Relaxed structures from a DFT study of Mo on Be's site in BeO (P63mc)

They can include metastable forms and reference structures, such as a clean host or a free molecule. Learned potentials proposed many of the starting structures, and made any amorphous part.

A periodic cell (Be51MoO52, charge -3, atomic moments summing to 0.8 μB), relaxed in r2SCAN with forces of up to 0.31 eV/Å left:
104
Lattice="6.7271 6.991 0 -2.6908 9.3213 0 4.0363 2.3303 8.741" pbc="T T T"
Be 1.234 3.462 0.173
Be -0.43 11.009 0.173
Mo -0.01 1.557 0.334
O 0.021 6.222 1.643
O 2.717 6.25 1.645
O 1.359 8.548 1.644
O 4.044 8.552 1.629
O 2.743 10.876 1.646
O 5.392 10.918 1.635
O 4.042 13.216 1.645
O 4.062 3.878 1.658
O 5.354 6.175 1.685
O -1.303 8.486 1.689
O 1.446 3.989 1.762
O 0.129 10.888 1.759
Be -1.312 10.108 2.078
Be 6.808 10.104 2.111
Be 2.728 3.115 2.225
Be 4.027 5.42 2.176
Be 1.375 5.488 2.176
Be 0.021 7.762 2.179
Be 2.697 7.788 2.155
Be 1.404 10.093 2.177
Be 4.087 10.106 2.16
Be 2.711 12.428 2.167
Be 5.406 12.447 2.163
Be 4.051 14.774 2.178
Be 5.311 7.699 2.291
O 6.645 8.486 2.311
O 4.023 5.418 3.833
O 1.354 5.484 3.831
O 0.017 7.763 3.841
O 2.684 7.791 3.814
O 1.392 10.085 3.83
O 4.07 10.097 3.815
O 2.705 12.431 3.822
O 5.391 12.45 3.815
O 4.041 14.774 3.822
O 2.707 3.109 3.866
O 5.269 7.71 3.943
O 8.153 7.728 3.913
O 6.74 10.19 3.903
Be 6.742 8.549 4.229
Be 2.684 6.242 4.341
Be 2.719 10.857 4.336
Be 4.061 13.228 4.342
Be 1.341 3.922 4.36
Be 4.035 3.88 4.372
Be 5.379 6.2 4.393
Be 1.347 8.548 4.364
Be 4.017 8.55 4.408
Be 0.023 10.851 4.362
Be 5.401 10.894 4.378
Be 6.735 13.216 4.37
Be 5.4 15.545 4.381
O 2.659 6.257 5.947
O 2.69 10.847 5.943
O 4.068 13.229 5.947
O 4.033 3.896 5.998
O 5.421 6.21 5.988
O 1.337 8.546 6.006
O 4.012 8.562 6.031
O 6.738 8.557 5.995
O 5.357 10.89 6.016
O 8.057 10.921 5.98
O 6.725 13.222 6.005
O 5.39 15.525 6.028
O 6.748 17.848 5.983
Be 2.733 12.419 6.444
Be 2.645 3.091 6.495
Be 4.037 5.507 6.477
Be 8.065 7.773 6.541
Be 1.347 10.106 6.538
Be 6.713 10.1 6.534
Be 8.073 12.449 6.532
Be 2.686 7.785 6.563
Be 5.397 7.776 6.588
Be 4.022 10.114 6.582
Be 5.375 12.441 6.602
Be 4.038 14.753 6.581
Be 6.722 14.763 6.564
O 2.911 12.289 7.938
O 3.989 5.786 7.962
O 9.104 9.942 8.008
O 6.752 5.443 8.191
O 8.046 7.719 8.203
O 2.647 7.839 8.199
O 5.389 7.89 8.172
O 4.018 10.1 8.21
O 6.675 10.117 8.187
O 5.486 12.401 8.182
O 8.09 12.45 8.171
O 6.732 14.761 8.206
O 8.043 17.086 8.171
Be 6.7 8.547 8.701
Be 4.065 8.562 8.706
Be 9.403 8.57 8.717
Be 5.353 10.912 8.702
Be 8.022 10.868 8.665
Be 2.625 10.966 8.739
Be 6.721 13.194 8.717
Be 9.43 13.258 8.684
Be 5.351 15.514 8.73
Be 8.059 15.569 8.728

A periodic cell (Be51MoO52, charge -3, net moment 1 μB), relaxed in HSE06 with forces of up to 0.21 eV/Å left:
104
Lattice="6.7271 6.991 0 -2.6908 9.3213 0 4.0363 2.3303 8.741" pbc="T T T"
Be 1.321 3.499 0.031
Be -1.286 8.439 0.01
Be 5.308 11.001 0.015
Be 1.399 13.215 0.007
Be -0.371 11.07 0.053
O 1.331 8.551 1.647
O 4.014 8.56 1.65
O 1.361 3.895 1.698
O 4.053 3.894 1.677
O 0.005 6.202 1.653
O 2.702 6.227 1.652
O 5.371 6.222 1.659
O -1.343 8.523 1.666
O 0.011 10.889 1.699
O 2.697 10.891 1.654
O 5.359 10.905 1.67
O 4.028 13.226 1.665
O 6.7 8.543 1.832
Be 2.687 3.111 2.197
Be 1.354 5.432 2.156
Be 4.035 5.445 2.188
Be 0.003 7.764 2.172
Be 2.68 7.778 2.167
Be 5.377 7.784 2.183
Be -1.367 10.122 2.156
Be 1.336 10.111 2.15
Be 4.035 10.107 2.179
Be 6.732 10.086 2.162
Be 2.691 12.436 2.195
Be 5.385 12.442 2.186
Be 4.031 14.779 2.185
O 2.688 3.113 3.845
O 4.035 5.444 3.837
O 1.347 5.454 3.819
O 0.004 7.771 3.825
O 2.685 7.78 3.821
O 8.079 7.76 3.847
O 1.352 10.1 3.818
O 4.036 10.101 3.829
O 2.695 12.434 3.84
O 5.387 12.44 3.83
O 4.035 14.769 3.827
O 5.358 7.769 3.853
O 6.717 10.123 3.851
Be 1.332 3.902 4.36
Be 4.028 3.888 4.407
Be 2.687 6.224 4.37
Be 5.382 6.226 4.382
Be 4.031 8.546 4.379
Be 1.344 8.556 4.364
Be 6.728 8.554 4.354
Be -0.002 10.87 4.357
Be 2.689 10.875 4.374
Be 5.379 10.882 4.377
Be 4.044 13.216 4.376
Be 6.736 13.215 4.369
Be 5.383 15.544 4.373
O 3.984 3.869 6
O 2.667 6.248 5.978
O 5.42 6.245 5.989
O 4.03 8.539 6.01
O 9.413 8.521 5.98
O 1.339 8.562 6
O 6.745 8.562 6.004
O 2.691 10.847 5.983
O 5.364 10.872 6.008
O 8.032 10.908 5.981
O 4.085 13.215 5.979
O 6.744 13.227 5.996
O 5.396 15.537 5.997
Be 1.346 10.131 6.549
Be 9.345 10.073 6.543
Be 4.09 5.516 6.638
Be 2.681 7.781 6.567
Be 5.404 7.776 6.591
Be 8.073 7.756 6.56
Be 4.028 10.086 6.575
Be 6.711 10.11 6.568
Be 2.789 12.435 6.637
Be 5.406 12.434 6.594
Be 8.094 12.445 6.551
Be 4.022 14.739 6.597
Be 6.728 14.77 6.552
O 3.931 6.013 8.124
O 9.002 9.9 8.082
O 3.164 12.072 8.123
O 6.913 5.501 8.178
O 8.073 7.717 8.205
O 2.608 7.892 8.206
O 5.45 7.86 8.169
O 4.072 9.975 8.207
O 6.656 10.113 8.204
O 5.556 12.384 8.16
O 8.091 12.457 8.196
O 6.767 14.772 8.204
O 8.049 17.106 8.196
Mo 4.147 3.93 8.334
Be 4.089 8.476 8.708
Be 6.729 8.549 8.709
Be 9.375 8.551 8.727
Be 5.351 10.902 8.7
Be 7.998 10.881 8.719
Be 6.734 13.206 8.716
Be 8.047 15.589 8.738

A periodic cell (Be51MoO52, charge -4, net moment 2 μB), relaxed in HSE06 with forces of up to 0.15 eV/Å left:
104
Lattice="6.7271 6.991 0 -2.6908 9.3213 0 4.0363 2.3303 8.741" pbc="T T T"
Be 1.299 3.548 0.072
Be 5.718 6.48 0.123
Be -1.64 8.842 0.129
Be -0.435 10.995 0.136
Mo 0.019 1.549 0.22
O 1.378 3.918 1.747
O 4.039 3.86 1.661
O 0.02 6.191 1.663
O 2.703 6.211 1.663
O 5.351 6.165 1.746
O 1.359 8.521 1.662
O 4.01 8.531 1.667
O 2.734 10.86 1.658
O 5.387 10.911 1.672
O 4.029 13.203 1.662
O -1.294 8.438 1.755
O 0.113 10.869 1.752
Be -1.383 10.111 1.91
Be 2.702 3.077 2.215
Be 1.364 5.446 2.174
Be 4.026 5.404 2.173
Be 0.027 7.739 2.187
Be 2.689 7.758 2.171
O 6.648 8.594 2.226
Be 1.382 10.068 2.176
Be 4.071 10.082 2.174
Be 2.694 12.413 2.166
Be 5.391 12.444 2.171
Be 4.051 14.761 2.212
Be 5.343 7.738 2.258
Be 6.737 10.15 2.268
O 4.019 5.407 3.846
O 1.347 5.459 3.834
O 2.688 7.763 3.834
O 1.377 10.06 3.83
O 4.061 10.079 3.83
O 2.696 12.411 3.823
O 5.388 12.437 3.823
O 4.039 14.752 3.845
O 2.693 3.097 3.865
O 0.026 7.744 3.858
O 5.307 7.717 3.933
O 6.724 10.187 3.932
O 8.106 7.731 3.956
Be 6.744 8.531 4.308
Be 2.702 10.832 4.342
Be 4.058 13.213 4.343
Be 1.343 3.911 4.379
Be 4.03 3.865 4.374
Be 2.681 6.218 4.351
Be 5.381 6.193 4.385
Be 1.35 8.527 4.379
Be 4.027 8.527 4.414
Be -0.002 10.826 4.362
Be 5.378 10.891 4.409
Be 6.731 13.205 4.383
Be 5.401 15.542 4.382
O 2.688 10.811 5.934
O 4.082 13.217 5.93
O 4.037 3.878 6.001
O 2.658 6.234 5.957
O 5.421 6.201 5.987
O 1.342 8.524 6.016
O 4.023 8.525 6.038
O 6.725 8.551 6.02
O 5.358 10.875 6.026
O 8.049 10.907 5.981
O 6.731 13.201 6.013
O 5.401 15.508 6.023
O 6.749 17.829 5.982
Be 2.763 12.378 6.424
Be 2.636 3.063 6.488
Be 4.036 5.493 6.482
Be 8.072 12.431 6.546
Be 2.687 7.768 6.582
Be 5.4 7.755 6.612
Be 8.071 7.758 6.596
Be 1.347 10.089 6.556
Be 4.025 10.091 6.625
Be 6.713 10.087 6.575
Be 5.374 12.417 6.615
Be 4.059 14.736 6.556
Be 6.724 14.747 6.569
O 3.027 12.235 7.881
O 3.987 5.807 7.972
O 9.082 9.931 7.981
O 6.782 5.416 8.159
O 7.989 7.674 8.182
O 2.647 7.811 8.215
O 5.401 7.798 8.213
O 4.114 10.02 8.195
O 6.696 10.087 8.211
O 5.525 12.364 8.182
O 8.087 12.445 8.177
O 6.738 14.741 8.209
O 8.062 17.035 8.162
Be 4.073 8.544 8.715
Be 6.736 8.506 8.699
Be 5.357 10.866 8.704
Be 8.062 10.856 8.7
Be 6.727 13.178 8.723
Be 9.422 13.221 8.713
Be 5.366 15.526 8.712
Be 8.063 15.559 8.733

A periodic cell (Be51MoO52, net moment 2 μB), relaxed in HSE06:
104
Lattice="6.7271 6.991 0 -2.6908 9.3213 0 4.0363 2.3303 8.741" pbc="T T T"
Be 1.429 3.998 0.018
Be 5.309 6.093 0.021
Be 2.709 6.236 0.003
Be -1.319 8.51 0.006
Be 3.929 8.504 0.017
Be 1.319 8.551 0
Be 0.064 10.861 0.011
Be 2.735 10.87 0.009
Be 5.391 11.008 0.018
Be 1.34 13.154 0.008
Be 4.022 13.232 0.006
O 1.362 3.903 1.663
O 4.038 3.872 1.666
O 0.004 6.223 1.652
O 2.702 6.225 1.662
O 5.367 6.203 1.664
O -1.351 8.547 1.651
O 4.021 8.546 1.652
O 1.337 8.551 1.653
O 0.005 10.879 1.659
O 2.706 10.88 1.655
O 5.388 10.904 1.653
O 4.03 13.214 1.66
O 6.706 8.563 1.791
Be 2.693 3.106 2.198
Be 4.031 5.429 2.202
Be 1.349 5.454 2.188
Be -0.004 7.776 2.187
Be 2.682 7.775 2.192
Be 5.371 7.773 2.208
Be -1.359 10.106 2.186
Be 1.349 10.1 2.183
Be 4.048 10.104 2.183
Be 6.727 10.114 2.206
Be 2.692 12.432 2.199
Be 5.386 12.45 2.193
Be 4.035 14.767 2.186
O 1.346 5.451 3.831
O 0.002 7.771 3.835
O 2.689 7.779 3.833
O 5.367 7.77 3.849
O 8.075 7.762 3.84
O 1.35 10.099 3.823
O 4.042 10.103 3.83
O 5.385 12.44 3.836
O 4.04 14.765 3.827
O 2.692 3.111 3.858
O 4.034 5.432 3.861
O 6.724 10.121 3.85
O 2.684 12.436 3.859
Be 1.333 3.9 4.359
Be 4.029 3.887 4.398
Be 2.683 6.231 4.356
Be 5.396 6.226 4.358
Be 1.342 8.551 4.365
Be 4.036 8.551 4.374
Be 6.729 8.553 4.36
Be -0.003 10.857 4.351
Be 2.691 10.869 4.36
Be 5.378 10.887 4.373
Be 4.044 13.217 4.363
Be 6.731 13.213 4.372
Be 5.384 15.537 4.367
O 5.422 6.245 5.986
O 2.679 6.253 5.992
O 4.04 8.55 6.022
O 9.406 8.506 5.98
O 1.339 8.554 6.012
O 6.74 8.559 6.017
O 2.687 10.858 5.998
O 5.367 10.886 6.02
O 8.042 10.891 5.993
O 4.06 13.214 5.998
O 6.747 13.206 6.024
O 5.387 15.519 6.014
O 4.022 3.897 6.13
Be 4.049 5.595 6.506
Be 9.285 10.017 6.501
Be 1.337 10.101 6.546
Be 2.776 12.384 6.54
Be 8.099 12.429 6.549
Be 4.045 14.756 6.549
Be 8.061 7.736 6.555
Be 2.68 7.804 6.553
Be 5.404 7.798 6.558
Be 4.034 10.095 6.56
Be 6.7 10.108 6.552
Be 5.405 12.436 6.56
Be 6.734 14.756 6.555
O 4.113 5.904 8.106
O 9.038 9.807 8.104
O 2.963 12.283 8.136
O 6.729 5.418 8.202
O 8.026 7.661 8.21
O 2.658 7.851 8.205
O 5.438 7.855 8.207
O 4.045 10.072 8.204
O 6.656 10.116 8.203
O 5.458 12.436 8.21
O 8.162 12.399 8.211
O 6.744 14.743 8.211
O 8.053 17.099 8.2
Mo 3.889 3.962 8.406
Be 4.056 8.562 8.739

A periodic cell (Be51MoO52), relaxed in HSE06 with forces of up to 0.28 eV/Å left:
104
Lattice="6.7271 6.991 0 -2.6908 9.3213 0 4.0363 2.3303 8.741" pbc="T T T"
Be 1.386 3.987 0.023
Be 5.292 6.137 0.024
Be 0.012 6.212 0
Be 2.693 6.237 0.003
Be -1.281 8.47 0.02
Be 1.33 8.545 0.001
Be 3.93 8.536 0.02
Be 0.113 10.849 0.024
Be 2.733 10.883 0.007
Be 5.355 10.993 0.02
Be 1.326 13.172 0.006
Be 4.013 13.246 0.007
O 1.354 3.898 1.658
O 4.031 3.881 1.657
O 0.002 6.218 1.651
O 2.694 6.224 1.659
O 5.366 6.21 1.659
O -1.342 8.542 1.652
O 1.339 8.552 1.653
O 4.024 8.554 1.654
O 0.012 10.877 1.658
O 2.702 10.885 1.656
O 5.38 10.897 1.653
O 4.027 13.219 1.657
O 6.724 8.552 1.808
Be 2.69 3.108 2.196
Be 1.345 5.449 2.192
Be 4.027 5.435 2.2
Be 0.002 7.771 2.194
Be 2.685 7.776 2.192
Be 5.38 7.777 2.2
Be -1.352 10.104 2.2
Be 1.353 10.1 2.19
Be 4.044 10.106 2.187
Be 6.727 10.102 2.201
Be 2.687 12.436 2.194
Be 5.383 12.444 2.19
Be 4.032 14.771 2.186
O 2.688 3.11 3.848
O 1.343 5.45 3.829
O 0.001 7.772 3.838
O 2.687 7.779 3.833
O 1.35 10.099 3.828
O 4.042 10.103 3.831
O 2.688 12.435 3.846
O 5.384 12.438 3.831
O 4.039 14.768 3.826
O 4.031 5.438 3.85
O 5.367 7.77 3.851
O 8.079 7.763 3.851
O 6.723 10.119 3.851
Be 1.334 3.9 4.363
Be 4.032 3.887 4.384
Be 2.68 6.229 4.36
Be 5.388 6.224 4.361
Be 4.034 8.55 4.372
Be 1.342 8.552 4.371
Be 6.726 8.553 4.362
Be -0.001 10.866 4.361
Be 2.693 10.869 4.356
Be 5.38 10.886 4.373
Be 4.045 13.218 4.355
Be 6.728 13.213 4.371
Be 5.382 15.538 4.373
O 2.673 6.246 5.993
O 5.406 6.236 5.995
O 4.038 8.543 6.021
O 9.407 8.523 5.994
O 1.335 8.561 6.02
O 6.732 8.558 6.019
O 2.691 10.852 5.99
O 5.368 10.886 6.022
O 8.046 10.897 5.997
O 4.064 13.217 5.989
O 6.739 13.215 6.019
O 5.377 15.528 6.022
O 4.034 3.889 6.064
Be 4.038 5.549 6.522
Be 1.337 10.116 6.549
Be 9.323 10.051 6.521
Be 2.781 12.381 6.516
Be 8.085 12.438 6.549
Be 4.03 14.752 6.548
Be 2.676 7.797 6.554
Be 5.395 7.786 6.553
Be 8.059 7.751 6.552
Be 4.037 10.088 6.553
Be 6.708 10.11 6.55
Be 5.405 12.438 6.553
Be 6.725 14.765 6.555
O 4.04 5.838 8.123
O 9.068 9.905 8.122
O 3.036 12.238 8.118
O 6.701 5.406 8.211
O 8.025 7.695 8.209
O 2.647 7.849 8.208
O 5.421 7.824 8.208
O 4.059 10.047 8.204
O 6.662 10.111 8.204
O 5.471 12.436 8.209
O 8.117 12.429 8.21
O 6.728 14.764 8.211
O 8.054 17.138 8.212
Mo 4.039 3.891 8.384

A periodic cell (Be51MoO52, charge -4), relaxed in HSE06 with forces of up to 0.17 eV/Å left:
104
Lattice="6.7271 6.991 0 -2.6908 9.3213 0 4.0363 2.3303 8.741" pbc="T T T"
Be 1.252 3.525 0.141
Be 5.677 6.495 0.175
Be -1.69 8.842 0.169
Be -0.471 11.028 0.188
Mo -0.036 1.573 0.285
O 4.054 8.541 1.612
O 5.404 10.882 1.617
O 0.024 6.196 1.658
O 2.721 6.232 1.661
O 1.369 8.524 1.657
O 2.739 10.854 1.652
O 1.361 13.156 1.667
O 4.049 13.177 1.66
O 1.461 3.982 1.776
O 5.343 6.071 1.774
O -1.297 8.44 1.756
O 0.102 10.856 1.754
Be -1.351 10.08 2.048
Be 5.425 7.665 2.12
Be 6.849 10.098 2.071
Be 2.725 3.083 2.233
Be 4.012 5.375 2.195
Be 1.384 5.481 2.19
Be 0.035 7.736 2.186
Be 2.72 7.769 2.157
Be 1.392 10.067 2.176
Be 4.09 10.078 2.162
Be 2.707 12.403 2.172
Be 5.411 12.416 2.166
Be 4.053 14.721 2.23
O 6.702 8.554 2.321
O 1.353 5.475 3.841
O 2.696 7.773 3.819
O 1.391 10.065 3.833
O 4.069 10.08 3.816
O 2.703 12.407 3.831
O 5.392 12.432 3.818
O 2.704 3.084 3.875
O 4.01 5.395 3.859
O 0.032 7.742 3.856
O 5.298 7.695 3.927
O 8.147 7.702 3.933
O 6.738 10.196 3.933
O 4.05 14.736 3.86
Be 6.735 8.538 4.177
Be 2.685 6.227 4.35
Be 1.337 3.909 4.367
Be 4.032 3.86 4.385
Be 5.381 6.193 4.385
Be 1.358 8.531 4.373
Be 4.046 8.521 4.396
Be 0.013 10.823 4.376
Be 2.717 10.835 4.352
Be 5.401 10.878 4.389
Be 4.06 13.199 4.361
Be 6.735 13.203 4.38
Be 5.406 15.525 4.397
O 4.033 3.878 6.009
O 2.656 6.248 5.955
O 5.417 6.196 5.993
O 1.337 8.538 6.015
O 4.019 8.537 6.028
O 6.73 8.545 6.009
O 2.689 10.831 5.959
O 5.355 10.877 6.017
O 8.052 10.913 5.979
O 4.069 13.202 5.961
O 6.727 13.206 6.012
O 5.392 15.5 6.034
O 6.745 17.83 5.99
Be 2.63 3.069 6.483
Be 4.033 5.497 6.476
Be 6.706 10.076 6.537
Be 2.738 12.393 6.462
Be 8.072 12.435 6.534
Be 2.687 7.785 6.563
Be 5.406 7.764 6.595
Be 8.054 7.761 6.593
Be 1.34 10.1 6.572
Be 4.028 10.093 6.613
Be 5.379 12.414 6.609
Be 4.042 14.734 6.579
Be 6.72 14.751 6.572
O 3.966 5.784 7.968
O 9.088 9.957 7.981
O 2.905 12.303 7.961
O 6.742 5.414 8.188
O 7.976 7.675 8.186
O 2.641 7.837 8.198
O 5.38 7.826 8.197
O 4.089 10.054 8.19
O 6.677 10.087 8.189
O 5.508 12.369 8.177
O 8.089 12.445 8.172
O 6.729 14.746 8.211
O 8.044 17.063 8.186
Be 6.719 8.503 8.694
Be 4.072 8.571 8.705
Be 8.001 10.844 8.655
Be 5.345 10.875 8.697
Be 6.717 13.18 8.72
Be 9.409 13.284 8.67
Be 5.345 15.526 8.721
Be 8.051 15.573 8.736

A periodic cell (Be51MoO52, charge -1, net moment 1 μB), relaxed in HSE06 with forces of up to 0.20 eV/Å left:
104
Lattice="6.7271 6.991 0 -2.6908 9.3213 0 4.0363 2.3303 8.741" pbc="T T T"
Be 1.404 3.984 0.019
Be 5.308 6.125 0.024
Be -1.323 8.514 0.005
Be 3.932 8.505 0.025
Be 0.059 10.861 0.009
Be 2.74 10.869 0.005
Be 5.389 11.004 0.024
Be 1.335 13.155 0.005
Be 4.016 13.24 0.005
O 1.363 3.906 1.665
O 4.037 3.872 1.662
O 0.004 6.22 1.655
O 2.701 6.229 1.661
O 5.369 6.201 1.668
O -1.349 8.541 1.656
O 1.334 8.552 1.657
O 4.016 8.551 1.663
O 0.009 10.877 1.659
O 2.705 10.878 1.656
O 5.381 10.905 1.662
O 4.031 13.216 1.66
O 6.711 8.559 1.785
Be 2.689 3.105 2.192
Be 4.032 5.433 2.198
Be 1.351 5.45 2.19
Be -0.006 7.776 2.188
Be 2.684 7.776 2.195
Be 5.389 7.779 2.181
Be -1.369 10.113 2.175
Be 1.346 10.102 2.185
Be 4.048 10.103 2.187
Be 6.731 10.095 2.181
Be 2.693 12.431 2.193
Be 5.385 12.446 2.195
Be 4.033 14.77 2.187
O 2.686 3.107 3.838
O 4.033 5.44 3.841
O 1.348 5.451 3.832
O 0.002 7.77 3.838
O 2.687 7.78 3.837
O 5.369 7.769 3.849
O 8.077 7.761 3.842
O 1.351 10.099 3.826
O 4.043 10.102 3.835
O 6.724 10.12 3.849
O 2.695 12.43 3.837
O 5.388 12.44 3.838
O 4.04 14.765 3.829
Be 1.339 3.894 4.365
Be 4.032 3.886 4.389
Be 2.689 6.226 4.366
Be 5.388 6.224 4.365
Be 4.039 8.547 4.376
Be 1.343 8.553 4.372
Be 6.729 8.553 4.357
Be -0.003 10.867 4.361
Be 2.692 10.873 4.365
Be 5.383 10.885 4.374
Be 4.042 13.215 4.366
Be 6.734 13.211 4.378
Be 5.383 15.539 4.372
O 4.043 3.889 6.006
O 2.68 6.248 5.993
O 5.419 6.24 5.992
O 4.041 8.547 6.024
O 9.41 8.512 5.987
O 1.339 8.555 6.015
O 6.739 8.559 6.018
O 2.689 10.854 5.994
O 5.368 10.886 6.021
O 8.047 10.891 5.994
O 4.064 13.214 5.994
O 6.747 13.206 6.025
O 5.386 15.521 6.015
Be 4.052 5.547 6.564
Be 8.067 7.746 6.561
Be 2.682 7.793 6.56
Be 5.402 7.787 6.564
Be 9.328 10.04 6.567
Be 1.336 10.116 6.553
Be 4.031 10.097 6.564
Be 6.712 10.111 6.558
Be 2.745 12.402 6.553
Be 5.4 12.438 6.563
Be 8.11 12.422 6.556
Be 4.033 14.75 6.554
Be 6.733 14.757 6.555
O 4.08 5.963 8.122
O 8.97 9.807 8.124
O 3.02 12.249 8.129
O 6.729 5.418 8.204
O 8.026 7.655 8.211
O 2.642 7.863 8.209
O 5.447 7.858 8.21
O 4.044 10.056 8.208
O 6.637 10.125 8.207
O 5.468 12.44 8.212
O 8.147 12.41 8.215
O 6.74 14.745 8.21
O 8.049 17.1 8.203
Mo 3.931 3.939 8.306
Be 4.055 8.55 8.736
Be 6.75 8.573 8.74
Be 5.346 10.884 8.74

A periodic cell (Be51MoO52, charge -1, net moment 3 μB), relaxed in HSE06 with forces of up to 0.24 eV/Å left:
104
Lattice="6.7271 6.991 0 -2.6908 9.3213 0 4.0363 2.3303 8.741" pbc="T T T"
Be 1.366 3.941 0.007
Be 5.323 6.179 0.007
Be 0.072 10.865 0
Be 2.721 10.891 0.002
Be 5.352 10.969 0.004
Be 1.331 13.182 0.004
Be 4.006 13.242 0.003
O 1.359 3.901 1.667
O 4.032 3.88 1.666
O 0.001 6.212 1.655
O 2.699 6.228 1.664
O 5.366 6.209 1.667
O -1.342 8.537 1.654
O 1.336 8.552 1.655
O 4.022 8.558 1.655
O 0.013 10.877 1.663
O 2.7 10.888 1.662
O 5.377 10.897 1.657
O 4.023 13.218 1.663
O 6.73 8.549 1.838
Be 2.689 3.108 2.194
Be 1.348 5.447 2.184
Be 4.031 5.436 2.199
Be -0.001 7.769 2.182
Be 2.689 7.779 2.185
Be 5.384 7.775 2.189
Be -1.346 10.1 2.203
Be 1.35 10.101 2.182
Be 4.046 10.104 2.183
Be 6.732 10.101 2.187
Be 2.685 12.437 2.198
Be 5.381 12.439 2.184
Be 4.031 14.773 2.18
O 1.345 5.452 3.828
O 0.001 7.77 3.832
O 2.687 7.779 3.832
O 1.35 10.098 3.825
O 4.043 10.099 3.833
O 5.383 12.439 3.83
O 4.039 14.77 3.826
O 2.692 3.112 3.856
O 4.033 5.432 3.857
O 5.366 7.768 3.855
O 8.084 7.761 3.854
O 6.723 10.124 3.855
O 2.684 12.436 3.856
Be 1.333 3.9 4.367
Be 4.03 3.887 4.418
Be 2.683 6.228 4.363
Be 5.387 6.225 4.367
Be 1.342 8.55 4.366
Be 4.036 8.543 4.376
Be 6.727 8.556 4.362
Be 0.001 10.866 4.366
Be 2.694 10.864 4.356
Be 5.38 10.886 4.374
Be 4.046 13.219 4.356
Be 6.729 13.213 4.365
Be 5.385 15.538 4.372
O 2.67 6.246 5.986
O 5.417 6.237 5.994
O 4.038 8.538 6.024
O 9.411 8.517 5.99
O 1.333 8.555 6.008
O 6.737 8.561 6.021
O 2.693 10.841 5.982
O 5.366 10.887 6.021
O 8.045 10.902 5.991
O 4.07 13.216 5.98
O 6.734 13.217 6.008
O 5.382 15.527 6.012
O 4.034 3.888 6.109
Be 2.798 12.367 6.524
Be 8.081 12.441 6.546
Be 4.051 5.571 6.561
Be 8.064 7.75 6.564
Be 2.673 7.791 6.565
Be 5.402 7.786 6.569
Be 9.316 10.032 6.558
Be 1.337 10.109 6.551
Be 4.038 10.081 6.566
Be 6.71 10.115 6.564
Be 5.405 12.439 6.563
Be 4.036 14.753 6.553
Be 6.725 14.765 6.556
O 4.019 5.957 8.098
O 8.975 9.868 8.098
O 3.112 12.182 8.082
O 6.738 5.426 8.194
O 8.032 7.687 8.21
O 5.441 7.832 8.21
O 2.625 7.862 8.208
O 4.057 10.022 8.206
O 6.639 10.124 8.206
O 5.475 12.445 8.209
O 8.078 12.455 8.191
O 6.724 14.767 8.208
O 8.049 17.1 8.194
Mo 4.067 3.881 8.431
Be 4.048 8.525 8.735
Be 6.74 8.573 8.739
Be 2.726 10.814 8.736
Be 5.352 10.88 8.735
Be 7.991 10.879 8.74

A periodic cell (Be51MoO52, charge +4), relaxed in DD-RSH-CAM with forces of up to 0.21 eV/Å left:
104
Lattice="6.7271 6.991 0 -2.6908 9.3213 0 4.0363 2.3303 8.741" pbc="T T T"
Be 0.017 6.201 0.008
Be 2.689 6.242 0.005
Be 1.32 8.533 0.009
Be 2.696 10.889 0.005
Be 1.358 13.192 0.007
Be 4.021 13.201 0.004
Be 1.503 4.023 0.065
Be 5.33 6.019 0.064
Be -1.307 8.331 0.071
Be 3.831 8.616 0.07
Be 0.196 10.925 0.067
Be 5.234 11.02 0.071
O 6.722 8.545 1.561
O 1.354 3.899 1.662
O 4.029 3.875 1.691
O 0.002 6.212 1.653
O 2.688 6.224 1.655
O 5.365 6.202 1.662
O -1.339 8.524 1.661
O 1.338 8.542 1.654
O 4.015 8.55 1.661
O 0.018 10.868 1.664
O 2.703 10.872 1.653
O 5.373 10.898 1.663
O 4.032 13.215 1.652
Be 2.678 3.093 2.193
Be 4.002 5.443 2.174
Be 1.347 5.482 2.205
Be 0.028 7.739 2.218
Be 2.651 7.768 2.211
Be 1.388 10.074 2.205
Be 4.028 10.108 2.227
Be 2.72 12.411 2.163
Be 5.379 12.472 2.211
Be 4.037 14.742 2.221
Be 5.208 7.68 2.264
Be -1.175 9.986 2.267
Be 6.719 10.302 2.266
O 1.342 5.444 3.832
O 0.001 7.765 3.847
O 2.687 7.769 3.839
O 5.379 7.765 3.823
O 8.079 7.762 3.825
O 1.348 10.09 3.832
O 4.038 10.095 3.843
O 6.725 10.108 3.823
O 5.383 12.433 3.839
O 4.041 14.761 3.837
O 2.691 3.106 3.854
O 4.035 5.434 3.851
O 2.692 12.426 3.853
Be 4.041 3.881 3.997
Be 2.656 6.238 4.349
Be 2.69 10.835 4.346
Be 4.069 13.22 4.346
Be 1.321 3.914 4.356
Be 5.415 6.222 4.355
Be 1.341 8.537 4.38
Be 4.023 8.549 4.388
Be 6.728 8.549 4.368
Be 0.012 10.839 4.356
Be 5.364 10.886 4.388
Be 6.723 13.211 4.38
Be 5.391 15.519 4.388
O 2.681 6.221 6.006
O 5.393 6.216 6.004
O 1.341 8.549 6.031
O 4.036 8.541 6.026
O 6.73 8.548 6.012
O 9.415 8.534 6.005
O 2.685 10.864 6.005
O 5.375 10.877 6.026
O 8.063 10.885 6.003
O 4.045 13.21 6.007
O 6.731 13.208 6.03
O 5.378 15.531 6.03
Be 2.616 3.067 6.292
Be 4.035 5.52 6.284
Be 2.758 12.388 6.272
O 4.034 3.884 6.352
Be 8.052 7.75 6.543
Be 2.684 7.793 6.547
Be 5.387 7.791 6.541
Be 1.342 10.08 6.536
Be 4.049 10.082 6.546
Be 6.702 10.095 6.541
Be 5.407 12.422 6.547
Be 8.059 12.443 6.536
Be 4.053 14.761 6.537
Be 6.728 14.758 6.555
O 6.72 5.421 8.233
O 4.043 5.603 8.239
O 8.053 7.736 8.219
O 2.674 7.796 8.214
O 5.405 7.787 8.207
O 9.27 10.015 8.234
O 4.039 10.068 8.209
O 6.698 10.107 8.206
O 2.833 12.347 8.244
O 5.416 12.427 8.216
O 8.095 12.426 8.225
O 6.724 14.76 8.227
O 8.062 17.109 8.226
Mo 4.034 3.88 8.534
